Computed values

Fe3Ge (space group Fm-3m), -2.4% uniaxial strain along [111] / DFT (PBEsol) / magnetic moment per atom 1.26 Bohr magnetons per atom [lab value: unstrained Fe3Ge (Fm-3m): saturation moment per atom = 1.323 μB (saturation magnetisation)]
VRh (space group Pm-3m), on the lattice of VCo / BLYP / magnetic moment per atom 0.79 Bohr magnetons per atom
orthorhombic Y2Fe2Ga (space group Immm) / PBEsol+SOC / magnetic moment per atom 0.48 Bohr magnetons per atom
EuIr3B2 (space group P6/mmm) / hybrid DFT (HSE06) / magnetic moment per atom 1.16 Bohr magnetons per atom
rhombohedral CoNbO3 (space group R-3) / DFT (r2SCAN) (remark: not the ground state) / magnetic moment per atom 0.40 Bohr magnetons per atom
FeIr7 (space group Fm-3m), at 15 GPa / DFT (LDA) (remark: not the ground state) / magnetic moment per atom 0.00 Bohr magnetons per atom
cubic V2MoFe (space group F-43m) / PBEsol+SOC / magnetic moment per atom 0.15 Bohr magnetons per atom
NiIn2 (space group Fm-3m), on the lattice of PdIn2 / TM / magnetic moment per atom 0.00 Bohr magnetons per atom
rhombohedral Hf2Mn3Fe (space group R-3m), uniaxially strained by -1% along [0001] / hybrid DFT (HSE06) / magnetic moment per atom 1.82 Bohr magnetons per atom
tetragonal Mn2OSe (space group I-42d) / TPSSh (remark: not the ground state) / magnetic moment per atom 2.50 Bohr magnetons per atom
cubic CaFeO3 (space group Pm-3m), lattice fixed to that of BaFeO3 / LDA (VWN) / magnetic moment per atom 0.72 Bohr magnetons per atom
MnPd2Pb (space group Fm-3m), +2.4% biaxial strain in the (001) plane, other dimensions held / TM / magnetic moment per atom 1.08 Bohr magnetons per atom
triclinic MnPSe4 (space group P-1) / HSEsol / magnetic moment per atom 0.41 Bohr magnetons per atom
cubic Mn3ZnC (space group Pm-3m) / r²SCAN+SOC / magnetic moment per atom 1.96 Bohr magnetons per atom [lab value: saturation moment per atom = 0.942 μB (cubic perovskite, ferromagnetic cubic phase, extrapolated from 231 K)]
tetragonal Co5Al4Si (space group P4/mmm) / WC / magnetic moment per atom 0.11 Bohr magnetons per atom
rhombohedral MnRu2Sb (space group R-3m) / hybrid DFT (HSE06) / magnetic moment per atom 0.00 Bohr magnetons per atom
triclinic FeC2N2S2 (space group P-1) / DFT (LDA) / magnetic moment per atom 0.00 Bohr magnetons per atom
cubic RhCo7 (space group Fm-3m), lattice fixed to that of RhCu7 / hybrid DFT (HSE06) (remark: doubtful: the run may have ended in a false, metastable or unconverged electronic or spin state) / magnetic moment per atom 1.82 Bohr magnetons per atom
tetragonal CoNi5Mg2C2 (space group I4/mmm) / DFT (r2SCAN) / magnetic moment per atom 0.21 Bohr magnetons per atom
trigonal NiIr2 (space group P-3m1), lattice fixed to that of RuIr2 / LDA (VWN) / magnetic moment per atom 0.09 Bohr magnetons per atom
NdHI2 (space group P63/mmc), +1.5% shear strain between [11-20] and [0001] / HSE06+D3(BJ) / magnetic moment per atom 0.75 Bohr magnetons per atom
TbFCl2 (space group C2/c) / DFT (PBEsol) / magnetic moment per atom 1.50 Bohr magnetons per atom
trigonal MnHgS2 (space group P3m1), lattice fixed to that of CdHgS2 / DFT (r2SCAN) / magnetic moment per atom 1.25 Bohr magnetons per atom
cubic Co2AlSi (space group Fm-3m), under biaxial strain of +1.6% in the (110) plane, other dimensions fixed / hybrid DFT (HSE06) / magnetic moment per atom 0.37 Bohr magnetons per atom